Calculated properties

At the r2SCAN level, tetragonal RuLiAs (P4/nmm) shows an energy of formation of -0.59 eV per atom.
According to HSE06, scheelite-type silver perrhenate has a calculated least direct gap of 3.57 eV.
According to PBEsol, cubic PdBaSb3 (Pm-3m) has an energy of formation of -0.33 eV per atom.
According to HSE06, rhombohedral CdCaO2 (R-3m) has a calculated band gap of 3.36 eV. As measured, Cd0.5Ca0.5O (alloy, Fm-3m) has an optical gap of 2.83 eV.
At the a fit to the RPA's screening (on r²SCAN's bands) level, AgGaSiTe4 (I-4) shows an inverse range of the screening of 1.16 Å⁻¹.
According to r2SCAN, CaIn7Sn (Fmm2) has a density of 6.68 g/cm³, a cohesive energy of 2.62 eV/atom and a states at Fermi level of 0.47 per eV per atom.
At the r2SCAN level, hexagonal TiScB4 (P6/mmm) shows an energy of formation of -1.01 eV per atom.
According to r²SCAN, for the best-conducting or the mean polarisation, cubic Mg2LiSb (Fm-3m) has an energy of the lowest plasmon for the best-conducting or the mean polarisation of 2.85 eV.
At the r2SCAN level, orthorhombic BeZnK4O4 (I222) shows a net moment of 0.00 μB per atom.
At the r²SCAN+rVV10 level, hexagonal AuKPo (P6_3/mmc) shows an energy of formation of -0.59 eV per atom.
At the r2SCAN level, C15 LaRh2 (Fd-3m) shows a net moment of 0.00 μB per atom.
At the HSE06 level, orthorhombic lead(II,IV) oxide (Pb3O4) (Pbam) shows a calculated band gap of 1.87 eV. When Pb3O4 (red lead, P42/mbc) is measured, the band gap is 2.14 eV.
According to r²SCAN+rVV10, orthorhombic NiNa3Ge3 (Cmcm) has a highest plasma frequency of 4.58 eV and a ratio of the highest to the middle plasma frequency of 4.7.
At the r2SCAN level, tetragonal BaLi2SiTe4 (I-42m) shows a volume of 32.0 Å³ per atom.
At the r²SCAN+D4 level, demicheleite-(Cl) (bismuth sulfochloride) shows a density of 5.87 g/cm³ and an energy above competing phases of -36 meV/atom. Experimentally, it has a density of 6.04 g/cm³ (298 K, X-ray).
According to r²SCAN+rVV10, trigonal AuAgTe2 (P-3m1) has a share of sunlight that a flat surface absorbs of 33 %, a plasmonic quality −ε1/ε2 at 633 nm of 0.62, a reflectance at 633 nm of 55 %, a transmittance of daylight through a film 10 nm thick of 42 %, a contrast of the reflectance between polarisations at 633 nm of 23 points and a mean ε2 of the transitions between bands from 800 to 2500 nm of 30.7.
According to HSE06, monoclinic InLi3K2O4 (P2_1/c) has a calculated band gap of 4.16 eV.
According to HSE06, monoclinic tungsten(VI) oxide (WO3) (P2_1/c) has a calculated band gap of 3.13 eV. When WO3 (phase not stated) is measured, the band gap is 2.6 eV (direct).
At the r2SCAN level, rhombohedral Nb8Li3Na5O24 (R3) (spin polarisation off) shows a density of 4.53 g/cm³ and a cohesive energy of 5.99 eV/atom.
According to r²SCAN+rVV10, C1b AgMgAs has a net moment of 0.00 μB per atom.
According to G0W0 from r²SCAN, orthorhombic Al2CaSe4 (Cccm) has a calculated band gap by G0W0 to which the spectrum is moved of 4.54 eV and a calculated band gap by G0W0 of 4.54 eV.
According to r²SCAN, of the electrons alone, at long wavelengths, hexagonal ScTlS2 (P6_3/mmc) has a birefringence of 0.151 and a refractive index of 2.834.
At the r2SCAN level, beta-zinc pyrophosphate (C2/m) shows a density of 4.28 g/cm³, an energy above competing phases of 7 meV/atom and a cohesive energy of 4.87 eV/atom. Measurements on Zn2P2O7 (α, C2/c) find a density of 4.1 g/cm³ (directly measured density).
According to HSE06, cubic ZrRb2Br6 (Fm-3m) has a calculated band gap of 3.76 eV.